Computed values

Ruddlesden-Popper Sr<sub>2</sub>MnO<sub>4</sub> by r2SCAN+U => isochoric specific heat at 298 K 0.480 J/(g K)
Ta2Ge [I4/mcm] by r²SCAN => electron phonon coupling lambda 0.68, three lowest branches share of lambda 41 %, superconducting temperature 3.3 K, superconducting temperature anisotropic 3.8 K, superconducting temperature by McMillan's formula 3.5 K, superconducting temperature by Allen and Dynes formula 3.7 K [expt.: Ta2Ge (phase not stated): superconducting temperature 1.6 K]
ZnMn2SnO6 [R3], at 300 K by r2SCAN+U => cubic forces at classical thermal displacements percent of harmonic 15, four phonon percent of heat carrying phonons scattering 10, tunnelling percent of conductivity 5
MgZn<sub>2</sub>O<sub>3</sub> [Cc] by r²SCAN => Frohlich mass (hole) 2.9 m_e, Frohlich mass (electron) 0.27 m_e
Ca2CoWO6 (calcium cobalt tungsten oxide) [P2_1/c, no. 14] by r2SCAN+U => vibrational free energy (50 K) 63 meV/atom, vibrational free energy (100 K) 62 meV/atom, vibrational free energy (200 K) 53 meV/atom, vibrational free energy (298 K) 36 meV/atom, vibrational free energy (600 K) -52 meV/atom, vibrational free energy (1000 K) -225 meV/atom
LiIrF<sub>6</sub> [R-3] by HSE06 => electronic permittivity 2.50, refractive index 1.58, birefringence 0.002, reflectance below the gap 0.051, electronic polarisability 7.82 Å³ per formula unit
titanite-type CaAlTaO<sub>5</sub>, electron transport by r2SCAN with spin–orbit coupling => Seebeck coefficient at 300 K (doping 1e+18 per cm³) -616 μV/K, Seebeck coefficient at 300 K (doping 1e+19 per cm³) -420 μV/K, Seebeck coefficient at 300 K (doping 1e+20 per cm³) -239 μV/K, Seebeck coefficient at 300 K (doping 1e+21 per cm³) -102 μV/K
FeAs2 [Pnnm], holes by r2SCAN with spin–orbit coupling (remark: The undoped crystal's own electrons and holes change the coefficient by 10 μV/K or more up to 10¹⁹ per cm³ at 600 K and up to 10²⁰ at 900 K, and the second set's often at heavier doping and lower temperature too. Those values, of which some even have their sign reversed, hang on the gap, and on giving electrons and holes the same relaxation time. r2SCAN usually makes a gap too narrow. HSE06 gives these bands a gap of 1.29 eV) => Seebeck coefficient at 300 K (doping 1e+18 per cm³) 737 μV/K, Seebeck coefficient at 300 K (doping 1e+19 per cm³) 540 μV/K, Seebeck coefficient at 300 K (doping 1e+20 per cm³) 344 μV/K, Seebeck coefficient at 300 K (doping 1e+21 per cm³) 163 μV/K
SrZnO<sub>2</sub> [Pnma] by r²SCAN => rms displacement at 298 K (Sr, a) 0.090 Å, rms displacement at 298 K (Sr, b) 0.069 Å, rms displacement at 298 K (Sr, c) 0.076 Å, rms displacement at 298 K (Zn, a) 0.081 Å, rms displacement at 298 K (Zn, b) 0.078 Å, rms displacement at 298 K (Zn, c) 0.073 Å
Y<sub>3</sub>TaO<sub>7</sub> [C222<sub>1</sub>], electron transport by r2SCAN with spin–orbit coupling => Seebeck coefficient at 300 K (doping 1e+18 per cm³) -585 μV/K, Seebeck coefficient at 300 K (doping 1e+19 per cm³) -389 μV/K, Seebeck coefficient at 300 K (doping 1e+20 per cm³) -209 μV/K, Seebeck coefficient at 300 K (doping 1e+21 per cm³) -73 μV/K
Ta<sub>2</sub>Mo<sub>2</sub>C<sub>3</sub> [C2/m] by r²SCAN => vibrational free energy (50 K) 68 meV/atom, vibrational free energy (100 K) 66 meV/atom, vibrational free energy (200 K) 55 meV/atom, vibrational free energy (298 K) 38 meV/atom, vibrational free energy (600 K) -53 meV/atom, vibrational free energy (1000 K) -228 meV/atom
Ca<sub>2</sub>MgRhO<sub>6</sub> [C2/m] by r²SCAN (remark: has imaginary modes) => most imaginary phonon frequency -119 cm-1
BaZnGeSe<sub>4</sub> [Ama2], at 300 K by r2SCAN+rVV10 => frequency below which heat is carried (50%) 30 cm-1, frequency below which heat is carried (90%) 85 cm-1
BaMgBiF [P4/nmm], at 300 K by r2SCAN+rVV10 => median free path (heat carriers) 23 nm, median speed (heat carriers) 1.7 km/s, median lifetime (heat carriers) 14 ps
ordered WSe<sub>0.5</sub>S<sub>1.5</sub> [Pm] by r2SCAN with spin–orbit coupling (remark: The undoped crystal's own electrons and holes change the coefficient by 10 μV/K or more up to 10¹⁸ per cm³ at 900 K, and the second set's often at heavier doping and lower temperature too. Those values hang on the gap, and on giving electrons and holes the same relaxation time. r2SCAN usually makes a gap too narrow. HSE06 gives these bands a gap of 1.39 eV) => undoped conductivity over relaxation time (best conducting, 600 K) 0.00029 ×10¹⁸ per Ω m s, undoped conductivity over relaxation time (best conducting, 900 K) 0.016 ×10¹⁸ per Ω m s, undoped conductivity over relaxation time (second, 600 K) 0.00029 ×10¹⁸ per Ω m s, undoped conductivity over relaxation time (second, 900 K) 0.016 ×10¹⁸ per Ω m s, undoped conductivity over relaxation time (third, 600 K) 0.00024 ×10¹⁸ per Ω m s, undoped conductivity over relaxation time (third, 900 K) 0.012 ×10¹⁸ per Ω m s
MoO<sub>3</sub> [Pna2<sub>1</sub>] by r²SCAN => band gap's slope at 300 K (by vibrations at a fixed lattice) -0.70 meV/K, band gap's zero point shift (by vibrations at a fixed lattice) -516 meV, band gap's shift at 300 K (by vibrations at a fixed lattice) -650 meV
Ba<sub>2</sub>Sr(BO<sub>3</sub>)<sub>2</sub> [C2/m], electron transport by HSE06 with spin–orbit coupling => Seebeck coefficient at 600 K (doping 1e+18 per cm³) -530 μV/K, Seebeck coefficient at 600 K (doping 1e+19 per cm³) -333 μV/K, Seebeck coefficient at 600 K (doping 1e+20 per cm³) -152 μV/K, Seebeck coefficient at 600 K (doping 1e+21 per cm³) -43 μV/K
Bi<sub>2</sub>Se<sub>3</sub> [P2<sub>1</sub>/m], p-type conduction by HSE06 with spin–orbit coupling => Seebeck coefficient at 600 K (doping 1e+18 per cm³) 579 μV/K, Seebeck coefficient at 600 K (doping 1e+19 per cm³) 480 μV/K, Seebeck coefficient at 600 K (doping 1e+20 per cm³) 284 μV/K, Seebeck coefficient at 600 K (doping 1e+21 per cm³) 99 μV/K
Ba<sub>3</sub>MgSi<sub>2</sub>O<sub>8</sub> [P-3], p-type conduction by r2SCAN with spin–orbit coupling (remark: The holes are so heavy that they may hop rather than move in bands, which the calculation assumes) => Seebeck coefficient at 300 K (doping 1e+18 per cm³) 717 μV/K, Seebeck coefficient at 300 K (doping 1e+19 per cm³) 518 μV/K, Seebeck coefficient at 300 K (doping 1e+20 per cm³) 320 μV/K, Seebeck coefficient at 300 K (doping 1e+21 per cm³) 130 μV/K
CdAlSbTe [R3m] by HSE06 with spin–orbit coupling => undoped Seebeck coefficient (a, 900 K) -489 μV/K, undoped Seebeck coefficient (c, 900 K) -500 μV/K
Y2NCl3 [Pbcn], at 300 K by r²SCAN => frequency below which heat is carried in 100 nm grains (50%) 86 cm-1, frequency below which heat is carried in 100 nm grains (90%) 485 cm-1
Mg<sub>2</sub>FeTeO<sub>6</sub> [P1] by r2SCAN+U => isochoric specific heat at 298 K 0.561 J/(g K)
HgAs<sub>2</sub>O<sub>6</sub> [P-31m], at 300 K by r²SCAN => median free path (heat carriers) 12 nm, median speed (heat carriers) 2.8 km/s, median lifetime (heat carriers) 3.9 ps
Zr<sub>2</sub>Co [I4/mcm] by r²SCAN => highest phonon frequency 221 cm-1, mean phonon frequency 145 cm-1, Debye temperature of the mean phonon frequency 278 K, widest phonon gap 0 cm-1, zero point energy 26.9 meV/atom, isochoric specific heat at 298 K 0.297 J/(g K) [expt.: Debye temperature 260 K (polycrystal, calorimetric, T^3 term of low-temperature specific heat at 9 T)]